| Crystal | Space group | System | Theory | Remark | Result | measured |
|---|---|---|---|---|---|---|
| cubic S$_{4}$Tl$_{3}$V | I$\bar{4}$3m, no. 217 | - | r2SCAN meta-GGA | - | volume 27.3 Å³ per atom | volume = 26.41 Å³/atom (diffraction) |
| hexagonal Si | P6$_{1}$22, no. 178 | gap: HSE06, wavelength: 589, thickness: 500 | r2SCAN meta-GGA | - | calculated Kane energy of the transition across the least direct gap 0.00 eV | - |
| Tl5Tm2Bi3Te10 | C2/m | - | r²SCAN+rVV10 | 4f levels left out | calculated band gap 0.73 eV | - |
| hexagonal Be$_{3}$CaGe$_{3}$Sr$_{2}$ | P$\bar{6}$m2, no. 187 | - | r2SCAN meta-GGA | - | shear modulus 49.1 GPa; Young's modulus 115 GPa | - |
| TlAuSe | C2/m | - | r²SCAN+rVV10 | - | volume 27.6 Å³ per atom | - |
| rhombohedral GdKO$_{2}$ | R$\bar{3}$m, no. 166 | - | DFT (PBE) | - | formation energy -2.68 eV per atom | - |
| triclinic B$_{4}$F$_{13}$Li | P1, no. 1 | - | r2SCAN meta-GGA | - | volume 11.7 Å³ per atom | - |
| monoclinic AlBiO$_{3}$ | Cm, no. 8 | - | an optimally tuned hybrid with spin-orbit coupling | - | calculated band gap 3.21 eV | - |